Computed values

BaSrZr$_{2}$O$_{6}$ (space group Fm$\bar{3}$m) | PBEsol | configurational energy (Amm2 ordering taken as zero): 3.848 meV per atom
germanium, at a pressure of 1.5 GPa | LDA | average volume per atom: 21.7 A^3/atom [experiment: Ge (Fd-3m) at ambient pressure: volume = 22.63 Å³/atom (298 K, diffraction)]
scrutinyite-type tin dioxide | PBE | Debye temperature (elastic): 482.4 K [experiment: SnO2 (P42/mnm): Debye temperature = 570 K]
tungsten ditelluride, sheet | HSE06@PBE | IP: 4.81 eV
ScBa$_{2}$BiO$_{6}$ (space group P4/mmm) | MACE-MPA-0 (machine-learned potential) | isotropic shear modulus μ (Hill approximation): 66.69 GPa | polycrystalline Young's modulus (Hill): 165.6 GPa | C$_{11}$: 216.9 GPa | C$_{12}$: 47.18 GPa | C$_{13}$: 53.41 GPa | C$_{33}$: 217.7 GPa
GeSi3 (space group R3m), -2% biaxial strain in the (0001) plane | r2SCAN | lowest zone-center optical phonon frequency (negative if imaginary): 100.2 cm-1
Zn$_{2}$SnGeO$_{6}$ (space group R3), at a pressure of 4 GPa | PET-MAD-S 1.6 (machine-learned potential) | average volume per atom: 10.4 A^3/atom
CuGaS2 (space group P4/mmm), +1% uniaxial strain along [001] | CHGNet 0.3.0 (machine-learned potential) | elastic strain energy: 0.845 meV per atom | σ$_{uniaxial}$ (tensile > 0): 1.585 GPa
Ge$_{2}$Ga$_{2}$O$_{5}$ (space group P$\bar{3}$m1) | rev-vdW-DF2 | effective mass of electrons: 0.96 m₀
SiGe$_{3}$ (space group P$\bar{6}$m2), uniaxially strained by +2% along [1$\bar{1}$00], zero transverse strain | PBEsol | elastic strain energy: 4.110 meV per atom | σ$_{uniaxial}$ (tensile > 0): 2.925 GPa
V$_{2}$TiC$_{3}$ (space group P$\bar{3}$m1), in the unit cell of Ta$_{2}$TiC$_{3}$ | PBE | ⟨d$_{NN}$⟩: 2.207 Å | mean bond length between the V site and its 6 nearest neighbours: 2.203 Å
bismuth oxyfluoride (space group R$\bar{3}$m) | WC (remark: doubtful: it includes the strain energy of another functional's geometry) | formation energy per atom: -1.81 eV per atom
PtAgCu$_{2}$ (space group R$\bar{3}$m), under uniaxial strain of +1.6% in the [0001] direction | r2SCAN | average DOS within approximately ±0.2 eV of the Fermi level: 0.349 states/eV per atom
ZnHgS$_{2}$ (space group P$\bar{4}$m2), uniaxially strained by +1.5% along [100], zero transverse strain | Stillinger-Weber (force field) | lowest zone-center optical phonon frequency (negative if imaginary): 89.37 cm-1
LuSe (space group Fm-3m), on the lattice of LuS | PBE+D3(BJ) | average DOS within approximately ±0.2 eV of the Fermi level: 0.378 states/eV per atom | Fermi-surface average of v$_{F}$: 10.52 10⁵ m/s
GaAl$_{3}$As$_{4}$ (space group P2/m) | SevenNet-l3i5 (machine-learned potential) | average volume per atom: 18.9 A^3/atom
LaYAu$_{2}$Bi$_{4}$ (space group P4mm), under uniaxial strain of -2% in the [100] direction | revPBE | average DOS within approximately ±0.2 eV of the Fermi level: 0.375 states/eV per atom
YScGaN$_{3}$ (space group P3m1), (0001)-plane biaxial strain: -0.75% | PBE | average volume per atom: 11.9 A^3/atom
Ta$_{4}$C$_{3}$Si (space group P6$_{3}$/mmc) | rev-vdW-DF2 (remark: doubtful: it includes the strain energy of another functional's geometry) | formation energy per atom: -0.61 eV per atom
TlAg$_{2}$I$_{3}$ (space group Cmcm) | SevenNet-0 (machine-learned potential) (remark: without LO-TO splitting) | top zone-centre optical mode: 134 cm-1
SiGe (space group R$\bar{3}$m) | optB88-vdW | computed bandgap: 0.47 eV [experiment: Si0.5Ge0.5 (alloy, amorphous): optical gap = 1.45 eV (film, hydrogenated a-Si,Ge:H, about 50 at.% Ge, glow discharge, Tauc plot)]
Ge$_{2}$SnSiO$_{8}$ (space group Pmmm) | PBEsol | average volume per atom: 9.8 A^3/atom
ZnSc2Se4, sheet | PBE | IP: 5.51 eV
Pb2LaNbO6 (space group Pmm2), -3% uniaxial strain along [001] | PBE0@PBE | computed bandgap: 3.55 eV
Ag$_{4}$MnAuO$_{5}$ (space group Cmcm) | PBE+U | maximum local spin moment: 3.850 Bohr magnetons
gamma′-TiCo$_{3}$ | PBEsol | average DOS within approximately ±0.2 eV of the Fermi level: 1.312 states/eV per atom | Fermi-surface average of v$_{F}$: 2.312 10⁵ m/s | spin polarisation of the electronic states near the Fermi level: -43.90 % | maximum local spin moment: 0.927 Bohr magnetons
HfCo$_{3}$Al$_{2}$ (space group P6/mmm) | PBEsol | magnetic moment: 0.09 μB per atom
Cs$_{2}$HgInF$_{6}$ (space group Fm$\bar{3}$m), at a pressure of 3 GPa | PBEsol | average volume per atom: 18.5 A^3/atom
magnesium chloride (space group I$\bar{4}$2d) | MACE-MPA-0 (machine-learned potential) | C$_{44}$: 4.44 GPa | polycrystalline Poisson's ratio ν (Hill average): 0.245 | aggregate compressional wave velocity V$_{P}$: 2.591 km s⁻¹ | transverse sound velocity v$_{t}$ of the polycrystalline aggregate: 1.507 km s⁻¹ | Debye temperature (elastic): 154.3 K
PtNiS2 (space group Pmmm), -3% biaxial strain in the (001) plane | PBE | average volume per atom: 16.9 A^3/atom
SnAl (space group P6$_{3}$/mmc) | PBE | formation energy per atom: 0.31 eV per atom
tungstenite (tungsten disulfide) (space group P6$_{3}$/mmc), (0001)-plane biaxial strain: +3% | optB88-vdW | average volume per atom: 19.3 A^3/atom [experiment: unstrained WS2 (P63/mmc): volume = 17.68 Å³/atom (diffraction)]